Simulation summary

When the Y-Ni-Zn compound Y2NiZn (space group No. 38) is calculated with r2SCAN meta-GGA (remark: without LO-TO splitting), the highest Γ-point phonon frequency is 192 cm^-1.
When hexagonal GaTe (+1.2% strain applied along the [1-100] axis) is calculated with rVV10 (remark: without LO-TO splitting), the highest Γ-point phonon frequency is 264 cm^-1. Measurements on GaTe (P63/mmc) find a highest zone-centre phonon of 287 cm⁻¹ (by Raman spectroscopy, on a film).
When Sr2La2O2S3 (space group No. 12) is calculated with DFT (PBEsol) (remark: without LO-TO splitting), the highest Γ-point phonon frequency is 524 cm^-1.
We ran SevenNet-0 (machine-learned potential) on AuCuAl2Se4 (space group I-4) (+2.25% shear strain between [100] and [001]) (remark: without LO-TO splitting) and found that its highest Γ-point phonon frequency is 334 cm^-1.
When MoTiSe2Te2 (space group P2/m) (on the lattice of HfTiSe2Te2) is calculated with rVV10 (remark: without LO-TO splitting), the highest Γ-point phonon frequency is 233 cm^-1.
We ran PET-MAD-S 1.6 (machine-learned potential) on Cs4Li4PoTe3 (space group No. 107) (remark: without LO-TO splitting) and found that its highest Γ-point phonon frequency is 304 cm^-1.
When the Au-Ga compound AuGa (space group No. 194) is calculated with HSE06 hybrid DFT (remark: without LO-TO splitting), the highest Γ-point phonon frequency is 155 cm^-1.
When the tungsten nickel gallium carbide W4NiGaC2 (space group No. 187) is calculated with HSE06 hybrid DFT (remark: without LO-TO splitting), the highest Γ-point phonon frequency is 683 cm^-1.
We ran r2SCAN meta-GGA on InVO4-III (+1.6% strain applied along the [100] axis) (remark: without LO-TO splitting) and found that its highest Γ-point phonon frequency is 943 cm^-1. Measurements on unstrained InVO4 (Cmcm) find a highest zone-centre phonon of 918 cm⁻¹ (Raman).
When the indium gallium sulfide In5GaS8 (space group No. 82) (at a pressure of 2 GPa) is calculated with PET-OMAD-S (machine-learned potential) (remark: without LO-TO splitting), the highest Γ-point phonon frequency is 328 cm^-1.
We ran DFT (PBEsol) on the Sc-Ru-Ag compound Sc3RuAg2 (space group No. 123) (+1% strain applied along the [001] axis) (remark: without LO-TO splitting) and found that its highest Γ-point phonon frequency is 288 cm^-1.
When the gold lead chloride AuPbCl3 (space group No. 6) (at the lattice parameters of AgPbCl3) is calculated with r2SCAN meta-GGA (remark: without LO-TO splitting), the highest Γ-point phonon frequency is 328 cm^-1.
When the Hf-Nb-Ru-Zn compound HfNbRuZn (space group No. 139) (+2.25% [001]/[110] shear strain) is calculated with r2SCAN meta-GGA (remark: without LO-TO splitting), the highest Γ-point phonon frequency is 218 cm^-1.
When the Ni-Pt-Fe compound NiPt5Fe2 (space group No. 139) (-2.4% (001) biaxial strain) is calculated with r2SCAN meta-GGA (remark: without LO-TO splitting), the highest Γ-point phonon frequency is 238 cm^-1.
When karelianite (V2O3) (-2% (11-20) biaxial strain) is calculated with r2SCAN meta-GGA (remark: doubtful; without LO-TO splitting), the highest Γ-point phonon frequency is 589 cm^-1.
When Cu2CdSiS2Te2 (space group C2) (-2% uniaxial strain along [001]) is calculated with PET-OMat-S (machine-learned potential) (remark: without LO-TO splitting), the highest Γ-point phonon frequency is 443 cm^-1.
We ran rVV10 on BiN2F5 (space group Immm) (+1.2% shear strain between [010] and [100]) (remark: doubtful: the differences between the cells may be largely numerical noise or rounding; without LO-TO splitting) and found that its highest Γ-point phonon frequency is 2320 cm^-1.
When CdHg2TeSSe (space group No. 4) is calculated with DFT (PBEsol) (remark: without LO-TO splitting), the highest Γ-point phonon frequency is 265 cm^-1.
We ran HSE06 hybrid DFT on B19 WIr (space group No. 51) (-2.25% (010) biaxial strain) (remark: without LO-TO splitting) and found that its highest Γ-point phonon frequency is 214 cm^-1.
We ran DFT (PBEsol) on Ba2Cu2STeSe (space group No. 8) (+2% (001) biaxial strain, out-of-plane dimension fixed) (remark: without LO-TO splitting) and found that its highest Γ-point phonon frequency is 252 cm^-1.
When AlB2As3 (space group No. 119) is calculated with DFT (PBEsol) (remark: without LO-TO splitting), the highest Γ-point phonon frequency is 648 cm^-1.
When the strontium aluminum oxide SrAl4O7 (space group No. 15) (+2% strain applied along the [010] axis) is calculated with r2SCAN meta-GGA (remark: without LO-TO splitting), the highest Γ-point phonon frequency is 945 cm^-1.
When Ti3Ag (space group Pm-3n) (-3% biaxial strain in the (001) plane, other dimensions held) is calculated with EAM (force field) (remark: without LO-TO splitting), the highest Γ-point phonon frequency is 429 cm^-1.
We ran DFT (PBEsol) on the cesium rubidium vanadium oxide CsRb2VO4 (space group No. 121) (at a pressure of 2.5 GPa) (remark: without LO-TO splitting) and found that its highest Γ-point phonon frequency is 826 cm^-1.